Ni4Mo in I4/m / vdW-DF2 / atomic volume 13 Å3/atom; vs lab value: volume = 11.66 Å³/atom (diffraction)
Pb4AgAu in P4/mmm / DFT (r2SCAN) (remark: without LO-TO splitting) / highest-frequency Γ mode without LO–TO splitting 105 1/cm
Al3Ga2PAs4 in R3m / WC (remark: doubtful: it includes the strain energy of another functional's geometry) / formation energy per atom -0.4 eV per atom
InBNP in P3m1 / PET-OMAD-S (machine-learned potential) (remark: without LO-TO splitting) / highest-frequency Γ mode without LO–TO splitting 898 1/cm
TiCu4Se4 in I-42m / DFT (r2SCAN) / ρ_calc 5.785 g/cm³ / mean nearest-neighbor separation 2.418 angstrom / length of lattice vector a 5.623 angstrom / c 11.22 angstrom / mean Se-site bond distance (CN = 5) 2.432 angstrom
InBi3Se3Te3 in R3m / PET-MAD-S 1.6+D3(BJ) (machine-learned potential) / elastic stiffness constant C44 7.92 GPa / Hill-averaged Poisson ratio 0.394
ZnB2O4 (zinc metaborate) in C2/c / r²SCAN+rVV10 / formation energy per atom -2.3 eV per atom
ZnHg2Cd2S5 in Cm / r²SCAN+SOC / formation energy per atom -0.6 eV per atom
AlAuSe2 in Pccm / HSE06+D3 / maximum phonon frequency at Γ (simulation cell) 442.4 1/cm
InFrTe2 in P63/mmc / hybrid DFT (HSE06) / calculated band-gap energy 1.1 eV
BaLaS2F in P4/nmm, -1% biaxial strain in the (100) plane / hybrid DFT (HSE06) / c 14.54 angstrom / ρ_calc 4.631 g/cm³ / mean nearest-neighbor separation 2.679 angstrom / minimum first-shell coordination distance d_min of La 2.582 angstrom / maximum first-shell La–neighbour separation r_max 2.582 angstrom / εzz (z normal to the (100) plane) 0.705 %
Hf4ScN4 in I4/m / DFT (r2SCAN) / near-Fermi-level density of states (DOS, window half-width ≈ 0.2 eV) 0.324 states/eV per atom
Rb2GeClBr3 in Immm / hybrid DFT (HSE06) / formation energy per atom -1.4 eV per atom
Ga2In5N7 in R3m / DFT (r2SCAN) / lowest zone-center optical phonon frequency (negative if imaginary) 41.79 1/cm / Tr(κL)/3 at 300 K 46.71 W m⁻¹ K⁻¹ / phonon thermal conductivity perpendicular to the c-axis at 300 K 52.87 W m⁻¹ K⁻¹ / lattice contribution to the c-axis thermal conductivity at 300 K 34.40 W m⁻¹ K⁻¹ / directionally averaged lattice thermal conductivity at 300 K without isotope scattering 47.66 W m⁻¹ K⁻¹
SnMgAu2Sr in I-4m2 / DFT (PBEsol) / lowest zone-center optical phonon frequency (negative if imaginary) 53.82 1/cm / phonon-limited basal-plane resistivity at 300 K 23.32 uOhm cm / phonon contribution to the c-axis resistivity at 300 K 24.73 uOhm cm / electron-phonon coupling parameter 0.468 / electronic MFP λe (T = 300 K) 6.234 nm
WAl6O12 in R-3 / DFT (PBEsol) / calculated minimum direct band gap 3.256 eV
Ta2CoAl3 in R-3m, at 10 GPa / DFT (PBEsol) / electrical resistivity at 300 K 30 uOhm cm
Ti2ZrB6 in R-3m, with the lattice vectors of Ti2GaB6 / DFT (r2SCAN) / mean nearest-neighbor separation 1.950 angstrom / mean Zr-site bond distance (CN = 12) 2.415 angstrom
ReTaS3Te in P3m1 / r²SCAN+rVV10 / formation energy per atom -0.7 eV per atom
Cd2PbS2Se in P1 / hybrid DFT (HSE06) / lowest zone-center optical phonon frequency (negative if imaginary) 34.22 1/cm
SrPbHf2S6 in Imm2 / DFT (r2SCAN) (remark: doubtful) / electron effective mass m* 0.41 mₑ
Zn4CdSe2Te3 in R3m / SevenNet-l3i5 (machine-learned potential) / G_VRH 18.14 GPa / polycrystalline Young's modulus (Hill) 48.12 GPa / elastic stiffness constant C11 77.09 GPa / elastic stiffness constant C12 35.26 GPa / elastic stiffness constant C13 27.98 GPa / elastic stiffness constant C33 78.69 GPa
Hg3MgS2Te2 in Amm2 / PBEsol+D3(BJ) (remark: without LO-TO splitting) / highest-frequency Γ mode without LO–TO splitting 333 1/cm
Nb2TiN in P4/nmm, with the lattice vectors of HfNb2N / DFT (PBEsol) / near-Fermi-level density of states (DOS, window half-width ≈ 0.2 eV) 0.728 states/eV per atom
Li2Rb2SeTe in P4mm / DFT (PBEsol) / lowest zone-center optical phonon frequency (negative if imaginary) 61.85 1/cm / Tr(κL)/3 at 300 K 1.413 W m⁻¹ K⁻¹ / phonon thermal conductivity perpendicular to the c-axis at 300 K 1.717 W m⁻¹ K⁻¹ / lattice contribution to the c-axis thermal conductivity at 300 K 0.807 W m⁻¹ K⁻¹ / directionally averaged lattice thermal conductivity at 300 K without isotope scattering 1.431 W m⁻¹ K⁻¹
BeCd4Te5 in Imm2 / DFT (r2SCAN) (remark: without LO-TO splitting) / highest-frequency Γ mode without LO–TO splitting 429 1/cm
Mg3NBi in Pm-3m, at 15 gigapascals / DFT (r2SCAN) (remark: without LO-TO splitting) / highest-frequency Γ mode without LO–TO splitting 566 1/cm
Zr5Pt3 in P-4m2 / DFT (PBEsol) / elastic stiffness constant C33 327.0 GPa / elastic stiffness constant C44 48.02 GPa / Hill-averaged Poisson ratio 0.331 / longitudinal sound speed in the polycrystalline material 4.599 km/s / transverse wave speed cT in a polycrystalline solid 2.314 km/s / θD^el 291.7 K; vs lab value: Zr5Pt3 (P63/mcm): Debye temperature = 190 K (from the heat capacity, on a polycrystal)
HfCaF6 in C2/m / DFT (PBEsol) / calculated minimum direct band gap 7.537 eV
BeZnSn2Sb3P in P1 / DFT (r2SCAN) / electron effective mass m* 0.18 mₑ
InAuZr in P63/mmc / PET-OMAD-S (machine-learned potential) / lowest zone-center optical phonon frequency (negative if imaginary) 47.63 1/cm
BaZnIn in C2/m / r²SCAN+SOC / near-Fermi-level density of states (DOS, window half-width ≈ 0.2 eV) 0.738 states/eV per atom